DFT results

Calculations on the (100) surface plane of ordered Cd0.5Hg0.5Te (Pmn21, #31) (film thickness 6.9 Å) with PBEsol+D3 yield an ionization potential of 5.20 eV.
With PBE, we obtain for the (110) surface plane of zincblende AlP (film thickness 11.7 Å) an ionization potential of 5.73 eV.
With PBE+D3, we obtain for a sheet of InGaSSe (R3m) (1 layer) (remark: doubtful) an ionization potential of 5.80 eV.
Calculations on the (110) surface plane of H4NBr (P-43m, #215) (film thickness 14.0 Å) with PBE0@PBE yield an ionization potential of 6.82 eV.
With LDA, we obtain for the (110) surface of rock-salt PbSe (Fm-3m) (4.4 Å film) an ionization potential of 5.06 eV.
Calculations on a (101)-cut slab of LiMgN (about 12 Å thick, with copper in place of the outermost lithium) with rev-vdW-DF2 yield an ionization potential of 3.63 eV.
Calculations on the (100) surface of Mg3Zn2O5 (C2/m) (4.3 Å film) with PBE yield an ionization potential of 4.17 eV.
Calculations on a 2D sheet of ordered W0.25Mo0.75S2 (Cm, #8) (1L) with PBE+D3(BJ) yield an ionization potential of 5.87 eV.
With PBEsol, we obtain for the (10-10) surface plane of Ca2NH (P-3m1, #164) (film thickness 9.0 Å) an ionization potential of 2.58 eV.
With PBEsol, we obtain for the (11-20) surface plane of Li2HCl (R-3m, #166) (film thickness 11.6 Å) an ionization potential of 5.35 eV.
Calculations on the (010) surface of NaLiSb2Se4 (Cm) (11.5 Å film) with PBEsol yield an ionization potential of 4.82 eV.
Calculations on a 2D sheet of Pb3SnO4 (Pmm2, #25) (1L) with PBE (remark: doubtful) yield an ionization potential of 4.87 eV.
Calculations on the (11-20) surface plane of NaInF4 (R-3m, #166) (film thickness 3.9 Å) with LDA yield an ionization potential of 8.82 eV.
Calculations on the (110) surface of zinc-blende MgSe (F-43m) (10.5 Å film) with PBE+D3(BJ)+SOC yield an ionization potential of 6.12 eV.
Calculations on a 2D sheet of Bi2InSbTe6 (Pm, #6) (1L) with HSE06 (remark: doubtful) yield an ionization potential of 5.40 eV.
With r2SCAN+D3(BJ), we obtain for the (11-20) surface plane of ordered MgS0.5Se0.5 (P3m1, #156) (film thickness 12.5 Å) an ionization potential of 6.65 eV.
In experiments on TiO2 (P42/mnm), the ionisation energy is 8.2 eV ((110) face). Calculations on the (110) surface plane of TiO2(B) (film thickness 3.6 Å) with r²SCAN yield an ionization potential of 7.85 eV.
Experiment gives SnSe (orthorhombic (GeS-type, Pnma)) an ionisation energy of 4.92 eV ((100) face, XPS secondary cut-off). With PBE, we obtain for a sheet of α-SnSe (Pnma) (1 layer) an ionization potential of 4.28 eV.
With PBE, we obtain for a 2D sheet of Bi6Te6Se2S an ionization potential of 5.47 eV.
Calculations on the (110) surface plane of antifluorite Li2S (Fm-3m, #225) (film thickness 8.1 Å) with HSE06@PBE yield an ionization potential of 6.08 eV.
Calculations on the (10-10) surface plane of Mg2SnZn3S3Se3 (P31m, #157) (film thickness 6.0 Å) with r2SCAN+D3(BJ)-ATM yield an ionization potential of 5.10 eV.
Calculations on the (11-20) surface plane of ordered MgTe0.25Se0.75 (R3m, #160) (film thickness 10.8 Å) with PBE yield an ionization potential of 5.67 eV.
With HSE06@PBE, we obtain for the (11-20) surface plane of In2GaP3 (P3m1, #156) (film thickness 6.1 Å) an ionization potential of 5.69 eV.
Calculations on a 2D sheet of ordered W0.5Mo0.5O2 (Cm, #8) (3-layer) with PBE+D3(BJ) yield an ionization potential of 6.25 eV.